Simulation summary

According to PW91, NbP (space group P63/mmc) (started as NiAs type) has a formation enthalpy of -0.98 eV/atom.

At the DFT-LDA level, Ag3 In2 Sn1 (space group P4/mmm) (remark: without LO-TO splitting) shows a highest-frequency Γ mode without LO–TO splitting of 132 1/cm.

Experimentally, unstrained TiO2 (Pbca) has a volume of 10.72 Å³/atom (diffraction). According to GGA-PBEsol, brookite titanium(IV) oxide (space group Pbca) (+2.4% biaxial strain in the (001) plane) has an average volume per atom of 10.9 Å³ per atom.

As measured, ZnAl2S4 (Fd-3m) has a band gap of 3.5 eV (single crystal, 300 K, optical absorption edge). At the HSE06@PBE level, zinc aluminum sulfide (space group Fd-3m) shows a theoretical electronic band gap of 3.42 eV.

At the GGA-PBEsol level, NbMo2 (space group P-3m1) shows a bulk modulus B0 of 249 GPa.

At the GGA-PBEsol level, Ba2NbTiO6 (space group P4/mmm) (+2% biaxial strain in the (110) plane, other dimensions held) shows a near-Fermi-level density of states (DOS, window half-width ≈ 0.2 eV) of 0.214 states/eV per atom, a strain energy Es of 12.69 meV per atom and a mean in-plane stress σ∥ (positive = tensile) of 7.667 GPa.

At the r²SCAN level, hafnium germanate (space group Pmmm) (at 5 GPa) shows a conduction-band effective mass of 0.32 m_0.

Experimentally, unstrained MgO (periclase, Fm-3m) has a static permittivity of 9.8. At the GGA-PBEsol level, h-MgO (space group P63/mmc) (-2.4% biaxial strain in the (11-20) plane) shows a static dielectric constant ε0 of 6.7.

According to PET-OMat-S (machine-learned potential), Hf4ZrN5 (space group R-3m) (at 9 GPa) has an average volume per atom of 11.4 Å³ per atom.

According to GGA-PBE, Ge3 Mn1 Te4 (space group Cmmm) has a mass per unit volume of 6.154 g cm⁻³, a mean nearest-neighbour distance of 2.944 Å, an a-axis length of 8.424 Å, a lattice parameter b of 11.90 Å, a unit-cell parameter c of 4.218 Å and a mean Mn-site bond distance (CN = 6) of 2.919 Å.

According to GGA-PBEsol, Ag1 Cu2 Sn1 (space group F-43m) (at 16 GPa) has an a-axis length of 6.070 Å, a mass per unit volume of 10.51 g cm⁻³, a mean nearest-neighbour distance of 2.628 Å, a distance from tin to the closest atom in its first coordination shell of 2.628 Å, a maximum first-shell bond length around tin of 2.628 Å and a ΔV/V of -10.04 %.

According to SCAN, LaLuTa2O8 (space group P2) (on the lattice of YLuTa2O8) (remark: doubtful: the cell isn't fully relaxed) has a conduction-band effective mass of 1.75 m_0.